First-principles data

CsRb3I4 in Cmmm; r²SCAN+rVV10 shifted to the HSE06 gap; direct absorption onset at α = 1 μm⁻¹: 4.93 eV; calculated E_onset − Eg: 0.02 eV; direct absorption onset at α = 10 μm⁻¹: 5.65 eV; direct absorption coefficient at 589 nm: 0.00 per μm; ideal solar cell efficiency η (thickness L = 0.5 μm, direct absorption): 0.0 %
Zr2B in Cmcm; r²SCAN; L* (CIELAB colour): 76; colour parameter a*: 2; CIE b*: 6; metric chroma C*ab: 7
ZnIrRhBa in R3m; r²SCAN; L* (CIELAB colour): 75; colour parameter a*: -1; CIE b*: 1; metric chroma C*ab: 2
SnZnCu2S4 in I-4; r²SCAN; B/G ratio: 2.40; longitudinal speed of sound: 5.10 km s⁻¹; transverse speed of sound: 2.64 km s⁻¹; average elastic wave velocity vm: 2.96 km s⁻¹; ΘD: 325 K; lower limit of lattice thermal conductivity: 0.79 W/mK; vs measured: Debye temperature 302 K (single crystal, calorimetric, heat capacity below 7 K)
Pt7Sb in Fm-3m; r²SCAN; Bader partial charge averaged over Pt sites: -0.16 e; Bader partial charge averaged over Sb sites: 1.14 e
ZnIr2Zr in P4/mmm; r²SCAN; Zr 4d PDOS at EF (states/eV/Zr atom): 0.20; Ir 5d PDOS at EF (states/eV/Ir atom): 0.15; Zn 3d PDOS at EF (states/eV/Zn atom): 0.013
C14H18N2OS in P-1; r²SCAN+rVV10; density-of-states mass of conduction electrons: 4.8 m0; 300 K effective density of conduction-band states NC: 2.6e+20 cm⁻³; energy of the next conduction band above the lowest one: 0.04 eV; valence-band hole effective mass: 7.1 m0; mh* (DOS): 6.2 m0; valence band effective density of states Nv at room temperature: 3.9e+20 cm⁻³
Fe2Ba3O5Te in P4/mmm; r²SCAN; ⟨V_Bader⟩(Ba): 23.2 Å3; ⟨V_Bader⟩(Fe): 9.2 Å3; ⟨V_Bader⟩(O): 13.2 Å3; ⟨V_Bader⟩(Te): 42.5 Å3
LaCuH4 in P21/m; r²SCAN; absorption cross section per unit volume of a small sphere in water from 400 to 700 nm: 20 μm²/μm³; absorption cross section per unit volume of a small sphere in water from 700 to 1350 nm: 4.9 μm²/μm³
ZnCu4Pd in C2/m; r²SCAN; Bader partial charge averaged over Pd sites: -0.46 e; Bader partial charge averaged over Cu sites: 0.03 e; Bader partial charge averaged over Zn sites: 0.32 e
Pd12Ti3Zr in P4/mmm; r²SCAN; imaginary dielectric function ε2 (interband only) at 0.5 eV: 14; imaginary dielectric function ε2 (interband only) at 0.75 eV: 15; imaginary dielectric function ε2 (interband only) at 1 eV: 22; imaginary dielectric function ε2 (interband only) at 1.25 eV: 29; imaginary dielectric function ε2 (interband only) at 1.5 eV: 46; imaginary dielectric function ε2 (interband only) at 2 eV: 52
Pt2ScY in P21/m; r²SCAN; ωp: 4.33 eV; root-mean-square Fermi velocity: 5.14 ×10⁵ m/s; ρ·λ: 13.9 ×10⁻¹⁶ Ω m²; ωp,min: 3.71 eV; maximum Drude plasma frequency: 5.07 eV; resistivity scaling figure of merit ρλ for the best axis: 10.7 ×10⁻¹⁶ Ω m²
MnZn2TeO6 in C2/c; r²SCAN+U; electron effective mass along an axis tilted 3 degrees from [10−1]: 0.29 m0; electron effective mass along b: 0.32 m0; electron effective mass along an axis tilted 28 degrees from [101]: 0.33 m0
CuPdSr in P-6m2; r²SCAN; absorption cross section per unit volume of a small sphere in water from 400 to 700 nm: 20 μm²/μm³; absorption cross section per unit volume of a small sphere in water from 700 to 1350 nm: 9.0 μm²/μm³
InPtNi4 in F-43m; r²SCAN; absorption cross section per unit volume of a small sphere in water from 400 to 700 nm: 18 μm²/μm³; absorption cross section per unit volume of a small sphere in water from 700 to 1350 nm: 4.4 μm²/μm³
CeNiF6 in Fm-3m; HSE06; calculated Eg (direct): 3.25 eV
AuRhNi2Sc4 in R-3m; r²SCAN; real dielectric function ε1(633 nm): -2.7; absorptive part ε2 of the complex permittivity for 633 nm light: 7.8
BaSb2F8 in C2/m, antimony-121 Mössbauer spectra; r²SCAN+rVV10; isomer shift at Sb nuclei (InSb standard): -7.39 mm/s; electric quadrupole interaction parameter eQV_zz for antimony: 13.25 mm/s; Vzz(Sb): -30.2 ×10²¹ V/m²; asymmetry parameter η of the Sb EFG tensor: 0.29
EuZnCl4 in I41/a; r²SCAN+rVV10; E_f: -2.14 eV per atom
Au2K2Rb2O in Immm; r²SCAN; ⟨V_Bader⟩(Rb): 28.2 Å3; ⟨V_Bader⟩(K): 23.7 Å3; ⟨V_Bader⟩(Au): 50.4 Å3; ⟨V_Bader⟩(O): 21.4 Å3
K4NaZn3F12 in Im-3m; r²SCAN; ωp: 1.09 eV; root-mean-square Fermi velocity: 1.38 ×10⁵ m/s; ρ·λ: 60.0 ×10⁻¹⁶ Ω m²; transport spin polarization Pt: -100 %
FeTm3Si3 in C2/m; r²SCAN; total moment (4f moments not included): 0.00 μB per formula unit
La8SiSb5 in I-4; r²SCAN+rVV10; ⟨V_Bader⟩(La): 25.4 Å3; ⟨V_Bader⟩(Si): 35.5 Å3; ⟨V_Bader⟩(Sb): 41.1 Å3
PdCuGe in C2/m; r²SCAN; shear modulus of elasticity: 33.9 GPa; Young's modulus (Y): 93.7 GPa; Poisson coefficient: 0.38; mass density: 9.33 g/cm^3; bulk modulus: 124 GPa; universal anisotropy factor AU: 4.4
ZrCo2B2 in P21/m; r²SCAN; L* (CIELAB colour): 79; colour parameter a*: 1; CIE b*: 3; metric chroma C*ab: 3
PdRhRuTa in Pmmm; r²SCAN; bare conduction-electron plasma energy Ep: 5.30 eV; unscreened plasma energy (minimum over polarisation directions): 4.68 eV; lowest plasmon energy: 9.80 eV; αs (opaque sample): 38 %; daylight transmittance of a 10 nm film: 9 %; hyperbolic spectral bandwidth Δ(ħω): 0.00 eV
Cs3SeO4F in I4/mcm; r²SCAN; in-plane (ab) hole effective mass: 5.4 m0
CaPd4In in F-43m; r²SCAN; Fermi-level density of states: 0.44 per eV per atom
NiNbTa in Ima2; r²SCAN; n(Ta 5d) per atom summed over filled states: 4.0; EF-referenced center of mass of the occupied Ta 5d partial DOS: -2.17 eV; n(Nb 4d) per atom summed over filled states: 4.3; EF-referenced center of mass of the occupied Nb 4d partial DOS: -2.16 eV; n(Ni 3d) per atom summed over filled states: 8.7; EF-referenced center of mass of the occupied Ni 3d partial DOS: -2.79 eV
CuLaSrTeSe2 in Cmcm; r²SCAN+rVV10; shortest Cu–Se bond length: 2.46 Å; shortest Cu–Te bond length: 2.66 Å; shortest La–Se bond length: 2.99 Å; shortest Sr–Se bond length: 3.15 Å
MoLu2Ba3O9 in P-3m1; r²SCAN; ⟨V_Bader⟩(Ba): 23.0 Å3; ⟨V_Bader⟩(Lu): 11.4 Å3; ⟨V_Bader⟩(Mo): 8.4 Å3; ⟨V_Bader⟩(O): 13.8 Å3
Sn8PtPd2 in P-1; r²SCAN; Pd 4d PDOS at EF (states/eV/Pd atom): 0.19; Pt 5d PDOS at EF (states/eV/Pt atom): 0.22; Sn 5s PDOS at EF (states/eV/Sn atom): 0.080; Sn 5p PDOS at EF (states/eV/Sn atom): 0.46